First-principles data

Within hybrid DFT (HSE06), 3C-carborundum is found to have a calculated largest energy gap near the Fermi level of 2.223 eV and a calculated highest occupied to lowest unoccupied eigenvalue gap of 2.223 eV. Measurements on it find a band gap of 2.3 eV (β, sphalerite, 298 K).
A neutral Zn vacancy in Hg3ZnSe2Te2 (Pm) (32-atom cell) was studied in hybrid DFT (HSE06), where its calculated largest energy gap near the Fermi level equals 0.356 eV and its calculated highest occupied to lowest unoccupied eigenvalue gap equals 0.000 eV.
Within DFT (r2SCAN), the indium aluminum phosphide InAl₅P₆ (C222) is found to have a calculated largest energy gap near the Fermi level of 1.944 eV and a calculated highest occupied to lowest unoccupied eigenvalue gap of 1.944 eV.
Within hybrid DFT (HSE06), hexagonal InGaO3 (P63/mmc) is found to have a calculated largest energy gap near the Fermi level of 3.248 eV and a calculated highest occupied to lowest unoccupied eigenvalue gap of 3.248 eV. Measurements on InGaO3 (β-Ga2O3 type, C2/m) find a band gap of 3.3 eV (approximate).
Neutral selenium on the beryllium site (Se_{Be}) (site 2 of 2) in ZnBe₃S₂Se₂ (Cmm2) (32-atom cell) was studied in DD-r²SCANH, where its calculated largest energy gap near the Fermi level equals 2.470 eV and its calculated highest occupied to lowest unoccupied eigenvalue gap equals 2.470 eV.
Antimony incorporated on the selenium sublattice (Sb_{Se}) (site 4 of 8) in cadmium mercury selenide Cd₇HgSe₈ (P3m1) (1 in 24) was studied in hybrid DFT (HSE06), where its calculated largest energy gap near the Fermi level equals 0.605 eV and its calculated highest occupied to lowest unoccupied eigenvalue gap equals 0.000 eV.
P substituting for S in SrS2 (C2/c) (1 in 16) was studied in optPBE-vdW, where its calculated largest energy gap near the Fermi level equals 0.715 eV and its calculated highest occupied to lowest unoccupied eigenvalue gap equals 0.120 eV. When SrS2 (C2/c) is measured, the band gap is 2.47 eV (nanostructure, diffuse reflectance).
Within DFT-PBEsol, TiGeO₄ (Cm) is found to have a calculated largest energy gap near the Fermi level of 2.547 eV and a calculated highest occupied to lowest unoccupied eigenvalue gap of 2.547 eV.
A neutral oxygen monovacancy (V_{O}) in Mg₂Ba₂Sb₂O (P6₃/mmc) (42-atom cell) was studied in DD-RSH-CAM (remark: doubtful), where its calculated largest energy gap near the Fermi level equals 0.786 eV.
Indium incorporated on the boron sublattice (In_{B}) in BiBaBS₄ (P-1) (1 in 6) was studied in r²SCAN+rVV10, where its calculated largest energy gap near the Fermi level equals 1.815 eV and its calculated highest occupied to lowest unoccupied eigenvalue gap equals 1.815 eV. Measurements on undoped BiBaBS4 (C2/m) find a band gap of 2.34 eV (experimental value quoted from Geng et al.).
Germanium incorporated on the antimony sublattice (Ge_{Sb}) in RbSbF₃Br (P-1) (1 in 6) was studied in hybrid DFT (HSE06), where its calculated largest energy gap near the Fermi level equals 2.320 eV, its calculated highest occupied to lowest unoccupied eigenvalue gap equals 1.765 eV and its total magnetic moment per cell equals 1 μB.
Within GAM, a neutral oxygen monovacancy (V_{O}) (3-fold site) in zinc bismuth manganese oxide ZnBi₂MnO₆ (R3) (30-atom cell) (remark: doubtful: the moment doesn't fit the electron count, so bands are partly filled on this k-mesh) is found to have a calculated largest energy gap near the Fermi level of 0.477 eV and a calculated highest occupied to lowest unoccupied eigenvalue gap of 0.000 eV.
A neutral P vacancy in SrCaPI (R3m) (28-atom cell) was studied in AM05, where its calculated largest energy gap near the Fermi level equals 0.806 eV and its calculated highest occupied to lowest unoccupied eigenvalue gap equals 0.000 eV.
Vanadium incorporated on the silicon sublattice (site 4 of 4) in silicon(IV) oxide (C2) (5% V) was studied in hybrid DFT (HSE06) (remark: doubtful), where its calculated largest energy gap near the Fermi level equals 2.925 eV. Experimentally, undoped SiO2 (phase not stated) has a band gap of 9.0 eV (300 K).
Indium incorporated on the cobalt sublattice (In_{Co}) (site 1 of 2) in Co₃Se₄O₁₀Cl₂ (C2/m) (1 in 6) was studied in hybrid DFT (HSE06), where its calculated largest energy gap near the Fermi level equals 3.339 eV, its calculated highest occupied to lowest unoccupied eigenvalue gap equals 0.000 eV, its total magnetic moment per cell equals 14 μB and its maximum site-projected spin moment equals 2.713 μB.
Within MN15, the magnesium cadmium zinc oxide MgCd₂ZnO₄ (Cm) is found to have a calculated largest energy gap near the Fermi level of 3.562 eV and a calculated highest occupied to lowest unoccupied eigenvalue gap of 3.562 eV.